Computed values

Crystal & Symmetry & Functional & Volume [Å3/atom] & measured \\
\hline
BaGdCuSe3 & Cmcm & PBE & 27 & volume 25.84 Å³/atom (153 K, diffraction) \\